CaNb2O6 (Pbcn), on the r2SCAN structure
functional: r²SCANh
calculated least direct gap: 5.18 eV

Ga2Sn2S5 (Pna2_1), geometry optimized with r2SCAN
functional: LAK
calculated least direct gap: 2.27 eV

EuMg2Sb2 (P-3m1)
functional: PBEsol
energy of formation: -0.75 eV per atom

rocksalt magnesium sulfide
functional: HSEsol
bulk modulus: 82 GPa
observed: bulk modulus = 78.9 GPa (powder, high-pressure equation of state)

γ-copper(I) iodide
functional: AM05
bulk modulus: 45 GPa
observed: bulk modulus = 36.6 GPa (powder, high-pressure neutron diffraction)

AsSeI (P2_1/c)
functional: PBE
volume: 34.9 Å³ per atom
observed: volume = 30.09 Å³/atom (diffraction)

EuB6 (Pm-3m)
functional: HSE06+D3
elastic constant C33: 471 GPa
elastic constant C44: 77.3 GPa
elastic constant C66: 77.3 GPa
observed: C44 = 60 GPa (single crystal, 200 K, ultrasonic)

TmIn3 (Pm-3m)
functional: HSEsol
lattice constant a: 4.533 Å
observed: a = 4.455 Å (diffraction)

rocksalt ytterbium monosulfide (Fm-3m)
functional: SCAN
energy of formation: -2.42 eV per atom
observed: formation enthalpy = -2.12 eV/atom (298 K)

rocksalt chromium nitride (Fm-3m)
functional: HSE06
TO phonon at Γ: 416 cm⁻¹

zirconium disilicide (Cmcm)
functional: MS2
isotropic shear modulus: 100 GPa
isotropic Young's modulus: 239 GPa
isotropic Poisson's ratio: 0.194
elastic constant C11: 243 GPa
elastic constant C12: 77.4 GPa
elastic constant C13: 90.2 GPa
observed: Young's modulus = 262.82 GPa (293 K), Poisson's ratio = 0.22

natalyite (NaVSi2O6)
functional: PBE+U
isotropic shear modulus: 67.2 GPa
isotropic Young's modulus: 168 GPa
isotropic Poisson's ratio: 0.252
elastic constant C11: 201 GPa
elastic constant C12: 84.1 GPa
elastic constant C13: 48.7 GPa

c-boron phosphide
functional: PET-OMat, Reuss's bound at 300 K, on a structure that the potential relaxed and DFT didn't
bulk modulus: 147 GPa
observed: bulk modulus = 173 GPa (zinc blende, elastic measurements)

gadolinium hexaboride (Pm-3m)
functional: revPBE+D3
elastic constant C33: 489 GPa
elastic constant C44: 54.0 GPa
elastic constant C66: 54.0 GPa
observed: C44 = 42 GPa (single crystal, 200 K, ultrasonic)

BaGa2Si2O8 (C2/c)
functional: r²SCANh
remark: of the electrons alone, at long wavelengths
refractive index: 1.62
birefringence: 0.0165

CsLu7Se11 (Cmce), geometry: r2SCAN-rVV10
functional: B3LYP
calculated band gap: 2.69 eV

orthorhombic germanium monosulfide
functional: MS2
lattice constant a: 10.452 Å
lattice constant b: 3.622 Å
lattice constant c: 4.351 Å
observed: a = 10.481, b = 3.646, c = 4.299 Å (diffraction, on the paper's own axes)

LiMgVO4 (Cmcm)
functional: PBE+D3
remark: of the electrons alone, at long wavelengths
refractive index: 1.90
birefringence: 0.0228

cubic silver molybdate
functional: r²SCAN+rVV10
remark: the highest of several
LO phonon at Γ: 865 cm⁻¹

tetraindium triselenide (Pnnm)
functional: MS2
calculated least direct gap: 0.21 eV
observed: band gap = 0.65 eV

blue gold (AuIn2)
functional: HSEsol
volume: 22.9 Å³ per atom
observed: volume = 22.91 Å³/atom (diffraction)

Cs2HgSn3S8 (P2_12_12_1)
functional: HSE06
calculated least direct gap: 2.92 eV
observed: band gap = 2.72 eV (orthorhombic)

PbF2 (Fm-3m)
functional: LDA
energy of formation: -2.51 eV per atom
observed: formation enthalpy = -161.6 kcal/mol (β, 298 K)

lanthanum nickel carbide (Amm2)
functional: PBE
lattice constant a: 4.002 Å
lattice constant b: 4.567 Å
lattice constant c: 6.132 Å
observed: a = 3.96, b = 4.564, c = 6.203 Å (orthorhombic Amm2, powder XRD, on the paper's own axes)

calcium hexaboride (Pm-3m)
functional: SCAN
energy of formation: -0.46 eV per atom
observed: formation enthalpy = -28.6 kcal/mol (298 K)

CePt (Cmcm)
functional: BEEF-vdW
volume: 24.3 Å³ per atom
observed: volume = 23.78 Å³/atom (diffraction)

rhombohedral boron carbide
functional: PBE
longitudinal speed of sound: 13.7 km/s
transverse speed of sound: 8.44 km/s
Debye temperature: 1416 K
observed: longitudinal speed of sound = 13.3 km/s (ceramic, density 2.50 g/cm3, ultrasonic velocity), transverse speed of sound = 8.7 km/s (ceramic, hot-pressed, 99.5% dense), Debye temperature = 1370 K (calorimetric)

hexagonal InGaO3 (P63/mmc)
functional: PBE0
calculated band gap: 4.02 eV
observed: InGaO3 (β-Ga2O3 type, C2/m): band gap = 3.3 eV (approximate)

K2FeGe3Se8 (P21)
functional: B3LYP
remark: it relaxed far from the starting structure
energy of formation: -0.70 eV per atom

Li2ZnGe (F-43m)
functional: HSE06
volume: 14.3 Å³ per atom
observed: volume = 14.28 Å³/atom (diffraction)

alpha-ferric oxide
functional: BLYP
spin moment of Fe: 3.32 μB
observed: ordered moment = 5 μB (α, corundum, for Fe)

K2Si2O5 (Cc)
functional: revPBE+D3
lattice constant a: 16.197 Å
lattice constant b: 11.372 Å
lattice constant c: 9.931 Å
cell angle β: 115.13 degrees